Calculated properties

According to PET-OMAD-S (machine-learned potential), In6PAs5 (space group #156) has a shear modulus (VRH average) of 26.37 GPa, a polycrystalline Young's modulus (Hill) of 68.23 GPa, a second-order elastic constant C11 of 96.52 GPa, a second-order elastic constant C12 of 37.26 GPa, a second-order elastic constant C13 of 31.28 GPa and a second-order elastic constant C33 of 103.3 GPa. At the MACE-MPA-0 (machine-learned potential) level, RbTaF3 (space group #221) shows a shear modulus (VRH average) of 34.43 GPa, a polycrystalline Young's modulus (Hill) of 89.55 GPa, a second-order elastic constant C11 of 142.4 GPa, a second-order elastic constant C12 of 41.05 GPa, a second-order elastic constant C44 of 26.46 GPa and a maximum zone-centre phonon frequency ω_max of the modelled cell of 525.0 cm-1. At the PET-MAD-S 1.6 (machine-learned potential) level, CdSe (space group P63/mmc) shows a shear modulus (VRH average) of 16.06 GPa, a polycrystalline Young's modulus (Hill) of 43.72 GPa and a relative energy vs. the P3221 polymorph of -4.29 meV/atom. Measurements on CdSe (P63mc) find a shear modulus of 15.3 GPa and a Young's modulus of 42.17 GPa (polycrystal, 295 K, from pulse-echo speeds of sound). At the MACE-MPA-0 (machine-learned potential) level, GaYN2 (space group #156) shows a shear modulus (VRH average) of 35.28 GPa, a polycrystalline Young's modulus (Hill) of 94.30 GPa, a second-order elastic constant C11 of 136.8 GPa, a second-order elastic constant C12 of 70.26 GPa, a second-order elastic constant C13 of 78.00 GPa and a second-order elastic constant C33 of 139.6 GPa. At the MACE-MPA-0 (machine-learned potential) level, Pd3As2Se2 (space group C2/m) shows a shear modulus (VRH average) of 14.36 GPa and a polycrystalline Young's modulus (Hill) of 38.89 GPa. According to WC, Pb3STe2 (space group P-3m1) has a shear modulus (VRH average) of 28.52 GPa, a polycrystalline Young's modulus (Hill) of 71.99 GPa, a second-order elastic constant C11 of 87.51 GPa, a second-order elastic constant C12 of 25.62 GPa and a second-order elastic constant C13 of 39.61 GPa. At the PET-OMat-S (machine-learned potential) level, RuCo3 (space group #12) shows a shear modulus (VRH average) of 99.25 GPa, a polycrystalline Young's modulus (Hill) of 242.0 GPa, a Poisson's ratio ν_H in the Hill approximation of 0.219, a polycrystalline longitudinal sound velocity of 5.274 km/s, a transverse wave speed c_T in a polycrystalline solid of 3.164 km/s and a Debye temperature (elastic) of 459.9 K. According to SevenNet-0 (machine-learned potential), Ge has a shear modulus (VRH average) of 11.49 GPa, a polycrystalline Young's modulus (Hill) of 31.67 GPa, a second-order elastic constant C11 of 60.98 GPa, a second-order elastic constant C12 of 34.28 GPa, a second-order elastic constant C44 of 10.40 GPa and a Poisson's ratio ν_H in the Hill approximation of 0.378. When Ge (Fd-3m) is measured, the shear modulus is 53.82 GPa (cubic, 298 K), the Young's modulus is 132 GPa, the C11 is 129.2 GPa (single crystal, 293 K, ultrasonic), the C12 is 48.2 GPa (diamond, 298 K), the C44 is 67 GPa (single crystal, 293 K, ultrasonic) and the Poisson's ratio is 0.28. According to SevenNet-0 (machine-learned potential), RbNi2As2 (space group I4/mmm) (remark: doubtful: it relaxed to a cell whose proportions differ from the given one's by over 8%) has a shear modulus (VRH average) of 19.72 GPa, a polycrystalline Young's modulus (Hill) of 51.41 GPa, a second-order elastic constant C11 of 98.11 GPa, a second-order elastic constant C12 of 39.79 GPa, a second-order elastic constant C13 of 34.24 GPa and a second-order elastic constant C33 of 37.58 GPa. According to LDA, NaCdP (space group P63mc) has a shear modulus (VRH average) of 17.85 GPa, a polycrystalline Young's modulus (Hill) of 46.00 GPa, a second-order elastic constant C11 of 112.2 GPa, a second-order elastic constant C12 of 46.13 GPa, a second-order elastic constant C13 of 7.09 GPa and a second-order elastic constant C33 of 39.89 GPa. According to PET-OMat-S (machine-learned potential), ScN (space group #225) (cell parameters taken from InN) has a shear modulus (VRH average) of 100.1 GPa, a polycrystalline Young's modulus (Hill) of 231.2 GPa, a second-order elastic constant C11 of 187.8 GPa, a second-order elastic constant C12 of 73.72 GPa, a second-order elastic constant C44 of 145.8 GPa and a Poisson's ratio ν_H in the Hill approximation of 0.155. According to MACE-MPA-0 (machine-learned potential), Zn5S3SeTe (space group R3m) has a shear modulus (VRH average) of 24.30 GPa, a polycrystalline Young's modulus (Hill) of 63.83 GPa, a second-order elastic constant C11 of 90.00 GPa, a second-order elastic constant C12 of 42.03 GPa, a second-order elastic constant C13 of 33.82 GPa and a second-order elastic constant C33 of 114.5 GPa. At the EAM (force field) level, Ag shows a shear modulus (VRH average) of 36.64 GPa, a polycrystalline Young's modulus (Hill) of 98.36 GPa, a second-order elastic constant C11 of 129.1 GPa, a second-order elastic constant C12 of 91.27 GPa, a second-order elastic constant C44 of 56.89 GPa and a Poisson's ratio ν_H in the Hill approximation of 0.342. When it is measured, the shear modulus is 28.6 GPa, the Young's modulus is 75.8 GPa (298 K), the C11 is 119 GPa (single crystal), the C12 is 90 GPa (fcc, single crystal), the C44 is 43.7 GPa (single crystal) and the Poisson's ratio is 0.37 (polycrystal, 295 K). At the rev-vdW-DF2 level, clausthalite (PbSe) shows a shear modulus (VRH average) of 28.70 GPa, a polycrystalline Young's modulus (Hill) of 72.33 GPa, a second-order elastic constant C11 of 129.8 GPa, a second-order elastic constant C12 of 10.50 GPa and a second-order elastic constant C44 of 16.73 GPa. Measurements on it find a shear modulus of 25.3 GPa (300 K, from measured sound speeds, ultrasonic pulse-echo), a Young's modulus of 64.3 GPa (polycrystal, PECS sintered, resonant ultrasound spectroscopy), a C11 of 124 GPa (cubic), a C12 of 19 GPa (300 K) and a C44 of 15.9 GPa (300 K). At the PET-OMat-S (machine-learned potential) level, ordered PdGe0.25Si0.75 (space group #6) shows a shear modulus (VRH average) of 48.54 GPa and a polycrystalline Young's modulus (Hill) of 130.2 GPa. At the MACE-MPA-0+D3(BJ) (machine-learned potential) level, Li7Au2N3 (space group #166) shows a shear modulus (VRH average) of 45.91 GPa, a polycrystalline Young's modulus (Hill) of 116.4 GPa, a second-order elastic constant C11 of 141.7 GPa, a second-order elastic constant C12 of 37.88 GPa, a second-order elastic constant C13 of 36.23 GPa and a second-order elastic constant C33 of 277.8 GPa. At the PET-OMat-S (machine-learned potential) level, RuCo3Si8 (space group Cmmm) shows a shear modulus (VRH average) of 56.93 GPa and a polycrystalline Young's modulus (Hill) of 153.3 GPa. At the MACE-MPA-0 (machine-learned potential) level, MgCu4O5 (space group #82) shows a shear modulus (VRH average) of 13.96 GPa, a polycrystalline Young's modulus (Hill) of 40.09 GPa, a second-order elastic constant C11 of 152.6 GPa, a second-order elastic constant C12 of 119.3 GPa, a second-order elastic constant C13 of 119.4 GPa and a second-order elastic constant C33 of 108.0 GPa. According to PET-OMat-S (machine-learned potential), Co2CrGa (space group #225) has a shear modulus (VRH average) of 81.29 GPa, a polycrystalline Young's modulus (Hill) of 214.9 GPa, a second-order elastic constant C11 of 255.8 GPa, a second-order elastic constant C12 of 173.2 GPa, a second-order elastic constant C44 of 127.6 GPa and a Poisson's ratio ν_H in the Hill approximation of 0.322. According to PET-OMat-S (machine-learned potential), TiNbSi4 (space group #38) has a shear modulus (VRH average) of 88.85 GPa and a polycrystalline Young's modulus (Hill) of 221.0 GPa. At the PBE level, rutile SnO2 (space group #136) shows a shear modulus (VRH average) of 84.01 GPa, a polycrystalline Young's modulus (Hill) of 216.6 GPa, a second-order elastic constant C11 of 208.9 GPa, a second-order elastic constant C12 of 139.8 GPa and a second-order elastic constant C13 of 127.3 GPa. When SnO2 (P42/mnm) is measured, the shear modulus is 101.8 GPa (cassiterite (rutile structure), 298 K, isotropic average), the Young's modulus is 263 GPa (298 K), the C11 is 262 GPa (single crystal, ultrasonic pulse superposition), the C12 is 177 GPa (single crystal, ultrasonic pulse superposition) and the C13 is 155.5 GPa (single crystal). At the MACE-MPA-0 (machine-learned potential) level, CsGeI2Br (space group P4/mmm) shows a shear modulus (VRH average) of 11.49 GPa, a polycrystalline Young's modulus (Hill) of 28.97 GPa, a second-order elastic constant C11 of 43.79 GPa, a second-order elastic constant C12 of 7.66 GPa, a second-order elastic constant C13 of 9.95 GPa and a second-order elastic constant C33 of 38.95 GPa. According to MACE-MPA-0 (machine-learned potential), Al3NPAs (space group #156) has a shear modulus (VRH average) of 33.28 GPa, a polycrystalline Young's modulus (Hill) of 89.22 GPa, a second-order elastic constant C11 of 128.8 GPa, a second-order elastic constant C12 of 74.18 GPa, a second-order elastic constant C13 of 58.45 GPa and a second-order elastic constant C33 of 209.3 GPa. At the MACE-MPA-0 (machine-learned potential) level, CoNi4Si10 (space group #12) shows a shear modulus (VRH average) of 56.64 GPa, a polycrystalline Young's modulus (Hill) of 153.5 GPa, a Poisson's ratio ν_H in the Hill approximation of 0.355, a polycrystalline longitudinal sound velocity of 7.263 km/s, a transverse wave speed c_T in a polycrystalline solid of 3.444 km/s and a Debye temperature (elastic) of 486.6 K.